First-principles data

At the r²SCAN level, the Siᵢ defect in TaNi₆Al intermetallic [P6₃/mmc, hexagonal] (remark: with the framework broken) shows an E_b of one added Si atom of -2.77 eV.
At the the study of a defect (r2SCAN, against HSE06's band edges) level, the As_S defect in Ag₂Ga₂SeS₃ [C2, monoclinic] shows a defect formation energy E_f (E_F at midgap, most favorable chemical potentials) of 0.92 eV and a formation energy of the defect on its preferred site (Fermi level at midgap, most favourable chemical potentials) of 0.92 eV.
At the r²SCAN level, a (1 0 1̄) slab of lithium barium rhenium nitride LiBa₂ReN₄ [P2₁/m, monoclinic] shows a surface energy per unit area of 0.34 J/m2.
At the r2SCAN+D4 level, the holmium aluminum carbide Ho₃AlC₃ [Pmma, orthorhombic] (remark: 4f moments left out) shows a magnetic moment per atom of 0.00 μ_B/atom.
At the r2SCAN+rVV10 level, a (1 1 0) slab of Cu₂In₂SeS₃ [C2, monoclinic] shows an electron affinity at the semilocal level of 4.91 eV and an ionization energy (IE) calculated with a semilocal XC functional of 5.20 eV.
At the r²SCAN level, HfZr₂Fe₉ intermetallic [R3̄m, rhombohedral] shows a mass density of 8.44 g/cc, a formation energy ΔE_cp relative to the most competing phases of 39 meV per atom, a cohesive energy of 5.11 eV per atom and an electronic density of states at the Fermi level N(E_F) of 0.40 per eV per atom.
At the r²SCAN level, ScNi₄Sn intermetallic [F4̄3m, cubic] shows a mean atomic volume of 13.3 Å³ per atom. Experimentally, it has a volume of 13.67 Å³/atom (diffraction).
At the r²SCAN level, the (110) surface of Zn2VO4 [P4122] shows a surface energy per unit area of 0.99 J/m2.
At the r²SCAN level, the titanium tungsten oxide Ti₂WO₆ [P2₁/c, monoclinic] shows a mean atomic volume of 10.6 Å³ per atom.
According to r²SCAN, Ba₂TiSi₂O₈ [P4bm, tetragonal] has an electron polaron level below the CBM of 2.46 eV, an E_ST (electron) of 1.18 eV and a self-trapping energy E_ST of an electron polaron on a metal or metalloid atom of 1.18 eV.
According to r²SCAN, PbFCl-type GdOCl has a mass density of 6.62 g/cc and a cohesive energy of 6.10 eV per atom.
According to r²SCAN, a (0 2 1) slab of yttrium cobalt boride Y₂Co₅B₄ [Fmmm, orthorhombic] has a surface energy per unit area of 2.36 J/m2.
According to the study of a defect (r2SCAN, against HSE06's band edges), the Sb_P defect in CdZnSi₂P₄ [I4̄, tetragonal] has a defect formation energy E_f (E_F at midgap, most favorable chemical potentials) of 0.75 eV.
At the r²SCAN level, the yttrium aluminum nitride YAl₇N₈ [Cm, monoclinic] shows a mean atomic volume of 11.3 Å³ per atom.
According to r2SCAN+rVV10, Tb32CuPo31 [Pm-3m] has a mass density of 9.65 g/cc, a formation energy ΔE_cp relative to the most competing phases of 53 meV per atom and an electronic density of states at the Fermi level N(E_F) of 0.56 per eV per atom.
According to r2SCAN+rVV10, RuIrSb₄C₆O₆F₂₆ [P1, triclinic] has a mass density of 3.63 g/cc, a formation energy ΔE_cp relative to the most competing phases of 111 meV per atom and a cohesive energy of 4.44 eV per atom.